First-principles data

* Ga$_{2}$Pd$_{2}$YZn [No. 164]: HSE06 calculated band gap 0.0 eV
* La$_{4}$O [No. 221]: HSE06 lowest optical phonon at the zone centre (negative if imaginary) 77.31 cm⁻¹
* AsO$_{2}$SbY$_{2}$Zn$_{2}$ [No. 99]: PBEsol elastic constant C13 43.26 GPa, elastic constant C33 109.7 GPa, elastic constant C44 21.21 GPa, Poisson's ratio (Hill average) 0.302, longitudinal speed of sound in a polycrystal 4.474 km/s, transverse speed of sound in a polycrystal 2.383 km/s
* As$_{2}$Li$_{2}$RbSc [No. 164]: PBEsol hole mass (harmonic mean over directions) 0.416 m_e, shear modulus (Hill average) 24.31 GPa, Young's modulus (Hill average) 59.49 GPa, elastic constant C11 86.61 GPa, elastic constant C12 16.64 GPa
* Cl$_{6}$CsMgRh [No. 149]: PBEsol shear modulus (Hill average) 8.54 GPa, Young's modulus (Hill average) 22.38 GPa, elastic constant C11 38.14 GPa, elastic constant C12 14.97 GPa, elastic constant C13 11.94 GPa
* AlAs$_{3}$Ga$_{3}$P [No. 25], [010] axis strained by +1.5%, remaining dimensions unchanged: PBEsol energy relative to the unstrained cell 2.131 meV/atom, uniaxial stress, positive in tension 2.036 GPa
* O$_{2}$RbSb [No. 15]: PBEsol+D3(BJ) (remark: doubtful: it includes the strain energy of another functional's geometry) formation energy -1.6 eV/atom
* scheelite-type GeHfO$_{4}$: HISS volume 10 Å³/atom; vs experiment: volume 10.34 Å³/atom (diffraction)
* Cd3Zn2SeTe4 [I-4m2]: r2SCAN hole mass (harmonic mean over directions) 0.226 m_e
* B2 NiAl [Pm-3m]: PET-OMAD-S (machine-learned potential) volume 12 Å³/atom; vs experiment: volume 11.96 Å³/atom (diffraction)
* AsCo$_{2}$SiY [No. 42]: PBEsol density of states within about 0.4 eV of the Fermi level 0.677 states/eV per atom, spin polarisation near the Fermi level 13.50 %, largest spin moment on one atom 0.373 μB
* Cu$_{4}$NbRh [No. 216]: MACE-MPA-0 (machine-learned potential) longitudinal speed of sound in a polycrystal 5.525 km/s, transverse speed of sound in a polycrystal 2.841 km/s, elastic Debye temperature 402.6 K
* AlAs$_{4}$B$_{2}$Ga [No. 38]: PBEsol bulk modulus 96 GPa
* As$_{3}$GaIn$_{5}$PSb$_{2}$ [No. 1], (010) plane strained biaxially by +1.2%: r2SCAN lowest optical phonon at the zone centre (negative if imaginary) 44.23 cm⁻¹
* Sr3NiO4 [R-3c]: PET-OMat-S (machine-learned potential) elastic constant C44 42.06 GPa, highest zone-centre vibration of the computed cell 597.3 cm⁻¹, Poisson's ratio (Hill average) 0.281, longitudinal speed of sound in a polycrystal 5.243 km/s, transverse speed of sound in a polycrystal 2.894 km/s, elastic Debye temperature 381.1 K
* Al$_{2}$AsCd$_{4}$N$_{8}$P [No. 6]: PBEsol volume 12 Å³/atom
* BiCuGeTe [No. 160]: HSE06 calculated band gap 0.0 eV
* BAl4Sb3As2 [R3m]: r2SCAN (remark: without LO-TO splitting) highest zone-center phonon frequency 597 cm-1
* Sc2YGaN4 [R3m]: r²SCAN+D3(BJ) volume 12 Å³/atom
* Ba$_{2}$La$_{2}$O$_{2}$SSe$_{2}$ [No. 12]: SevenNet-0 (machine-learned potential) volume 28 Å³/atom
* Cs$_{2}$GeP$_{2}$ [No. 72]: PET-MAD-S 1.6 (machine-learned potential) formation energy -0.5 eV/atom
* Al$_{3}$GaN$_{4}$ [No. 166], (0001) plane strained biaxially by -2%: TM energy relative to the unstrained cell 15.58 meV/atom, mean in-plane stress, positive in tension -14.99 GPa
* BaCO3 [Imm2]: PBEsol calculated smallest direct gap 4.312 eV
* BGaP$_{2}$ [No. 115]: PBEsol bulk modulus 118 GPa